DFT (PBEsol) run on monoclinic GeSi2 (space group No. 12), -4.5% (001) biaxial strain finished: mean atomic volume = 19.6 Å3/atom
DFT (PBEsol) run on rhombohedral Ga6AlP2As5 (space group No. 160) finished: mean atomic volume = 22.0 Å3/atom
r2SCAN meta-GGA run on orthorhombic TiAl2 (space group No. 65) finished: mean atomic volume = 15.7 Å3/atom [experiment: volume = 16.09 Å³/atom (diffraction)]
PET-OMat-S (machine-learned potential) run on orthorhombic HfNb3N4 (space group No. 44), +2% (100) biaxial strain finished: mean atomic volume = 11.4 Å3/atom
PBE+D3(BJ) run on hexagonal WS2 (space group No. 194), +1.5% (0001) biaxial strain finished: mean atomic volume = 17.9 Å3/atom [experiment: unstrained WS2 (P63/mmc): volume = 17.68 Å³/atom (diffraction)]
DFT-LDA run on MoSSe (space group P-6m2), P-6m2 order with 5% unlike pairs finished: mean atomic volume = 18.2 Å3/atom
revTPSS run on galena (PbS) finished: mean atomic volume = 26.3 Å3/atom [experiment: volume = 25.98 Å³/atom (200 K, diffraction)]
DFT (PBEsol) run on orthorhombic TlGaPAs (space group No. 25), -0.75% (001) biaxial strain finished: mean atomic volume = 24.6 Å3/atom
PET-OMat-S (machine-learned potential) run on orthorhombic Pb3WO5BrCl (space group No. 63) finished: mean atomic volume = 19.9 Å3/atom
PBE+D3(BJ) run on tetragonal Ba2Bi (space group No. 139) finished: mean atomic volume = 44.3 Å3/atom
MACE-MPA-0 (machine-learned potential) run on tetragonal ordered CdS0.5Se0.5 (space group No. 115), +1.5% (110) biaxial strain finished: mean atomic volume = 28.4 Å3/atom
MACE-MPA-0 (machine-learned potential) run on In2Al3AsSb4 (space group Imm2) finished: mean atomic volume = 30.9 Å3/atom
optB86b-vdW run on beta-Ti finished: mean atomic volume = 16.7 Å3/atom [experiment: volume = 17.68 Å³/atom (298 K, diffraction)]
DFT (PBE) run on cubic Mg3CTe (space group No. 221), -1.6% (001) biaxial strain finished: mean atomic volume = 17.8 Å3/atom
MACE-MPA-0 (machine-learned potential) run on IrS2 (space group Pnnm) finished: mean atomic volume = 16.6 Å3/atom [experiment: IrS2 (Pnma): volume = 16.54 Å³/atom (diffraction)]
PET-MAD-S 1.6 (machine-learned potential) run on HfSi2O6 (space group C2) finished: mean atomic volume = 15.1 Å3/atom
DFT (PBEsol) run on orthorhombic InBPAs (space group No. 46) finished: mean atomic volume = 18.8 Å3/atom
SevenNet-0 (machine-learned potential) run on orthorhombic ordered ZrSn0.5Si0.5O4 (space group No. 47) finished: mean atomic volume = 11.8 Å3/atom
SCAN run on rhombohedral CsKH6SnO6 (space group No. 146) finished: mean atomic volume = 11.6 Å3/atom
MACE-MPA-0 (machine-learned potential) run on tetragonal RuFe2Ni (space group No. 123), pressure: 10 GPa finished: mean atomic volume = 11.7 Å3/atom
DFT (PBE) run on orthorhombic TaOS (space group No. 65), pressure: 2 GPa finished: mean atomic volume = 15.4 Å3/atom
LAK run on wurtzite CdSe (space group No. 186), +3% strain applied along the [0001] axis finished: mean atomic volume = 30.9 Å3/atom [experiment: unstrained CdSe (P63mc): volume = 28.05 Å³/atom (diffraction)]
DFT (PBEsol) run on orthorhombic ScPb2TaO6 (space group No. 38) finished: mean atomic volume = 13.6 Å3/atom
DFT (PBE) run on Co2PbSb (space group Amm2) finished: mean atomic volume = 18.0 Å3/atom
PET-MAD-S 1.6+D3(BJ) (machine-learned potential) run on tetragonal SnO2 (space group No. 137) finished: mean atomic volume = 11.3 Å3/atom [experiment: SnO2 (P42/mnm): volume = 11.92 Å³/atom (diffraction)]
CHGNet 0.3.0 (machine-learned potential) run on rhombohedral ordered Sn0.5Ge0.5Se (space group No. 166) finished: mean atomic volume = 25.1 Å3/atom
rev-vdW-DF2 run on orthorhombic SbB5P6 (space group No. 38) finished: mean atomic volume = 17.0 Å3/atom
PET-OMAD-S (machine-learned potential) run on tetragonal Li4NbO4 (space group No. 87) finished: mean atomic volume = 10.6 Å3/atom
DFT (PBEsol) run on trigonal ordered In0.5Al0.5P (space group No. 156) finished: mean atomic volume = 22.8 Å3/atom
DFT (PBE) run on Tl3AsSe2S (space group Cm), +0.8% uniaxial strain along [001] finished: mean atomic volume = 31.2 Å3/atom
r2SCAN meta-GGA run on rhombohedral ordered YSc0.5Ga0.5N2 (space group No. 166), -3% strain applied along the [1-100] axis finished: mean atomic volume = 12.4 Å3/atom
GFN1-xTB (tight binding) run on alpha-Sn (space group No. 227) finished: mean atomic volume = 34.4 Å3/atom [experiment: volume = 34.19 Å³/atom (diffraction)]